Computed values

| compound | symmetry | system | theory | atomic volume [Å³/atom] | measured |
|---|---|---|---|---|---|
| MgInZr8Cu2 | I4/mmm, no. 139 | - | PET-OMat-S (machine-learned potential) | 21 | - |
| SrAlInSnO6 | R3, no. 146 | +2% isotropic strain within the (11-20) plane | r2SCAN | 15 | - |
| Cs2PdF6 | Fm-3m, no. 225 | - | PBEsol | 20 | volume 20.25 Å³/atom (diffraction) |
| BaCa2LaAu | P4/mmm, no. 123 | - | optB88-vdW | 40 | - |
| In4AsPSb2 | I-4, no. 82 | -1% uniaxial deformation along [001] | HSE06 | 31 | - |
| SiW | P4/nmm, no. 129 | - | PET-OMat-S (machine-learned potential) | 14 | - |
| Pb6S3Se2Te | C2/m, no. 12 | - | PET-MAD-S 1.6 (machine-learned potential) | 29 | - |
| MgCuIn | F-43m, no. 216 | - | PBEsol | 20 | - |
| silver tetraiodocadmate | I-42m, no. 121 | +1.2% isotropic strain within the (100) plane | r2SCAN | 39 | - |
| Pb4Hg3S6Se | R3m, no. 160 | pressure: 1 GPa | r²SCAN+rVV10 | 30 | - |
| SrNi2As2 | I4/mmm, no. 139 | - | r2SCAN | 18 | - |
| tricopper silicide | Pmm2, no. 25 | - | PET-MAD-S 1.6 (machine-learned potential) | 12 | - |
| La3P2Te | Immm, no. 71 | - | HSE06 | 29 | - |
| Mg3Ge2ZnO6 | Pm, no. 6 | - | rVV10 | 12 | - |
| Au2AgAl | Immm, no. 71 | - | PBEsol | 16 | - |
| In2S2Te | Cc, no. 9 | - | HSE06 | 32 | - |
| MgZnSe2 | P-4m2 | at 6 GPa | SOGGA | 22 | - |
| AuCuGa2O4 | P-6m2, no. 187 | pressure: 4 GPa | PBEsol | 11 | - |
| Zr2VC3 | P-3m1, no. 164 | - | HSE06 | 11 | - |
| copper(I) tetracyanoborate | P-43m, no. 215 | -4.5% uniaxial deformation along [001] | HSEsol | 16 | - |
| Y2AgAuTe | P-6m2, no. 187 | - | r2SCAN | 27 | - |
| BaCa2LaNi | P4/mmm, no. 123 | - | optB88-vdW | 35 | - |
| CaAl2Te4 | P4/nbm | - | r2SCAN | 32 | - |
| vanadium sesquisulfide | R-3c, no. 167 | pressure: 6 GPa | PET-MAD-S 1.6 (machine-learned potential) | 15 | - |
| Sc6GaN7 | I4/mmm, no. 139 | - | PBEsol | 11 | - |
| AgTlGeF6 | P312, no. 149 | - | r2SCAN | 18 | - |
| calcium dioxide | C2/c, no. 15 | - | PBEsol | 12 | - |
| KHClI | Pm, no. 6 | pressure: 2 GPa | LDA | 25 | - |
| TiFeCoSi | F-43m | -0.75% biaxial strain in the (001) plane | LAK | 12 | - |
| Li2SiSe3 | Cc, no. 9 | - | HSE06 | 23 | - |
| Ti4RuAlC2 | P-6m2, no. 187 | - | HSE12s | 13 | - |
| CaAuZn2Si | I4mm, no. 107 | -2.4% uniaxial deformation along [100] | PBEsol | 18 | - |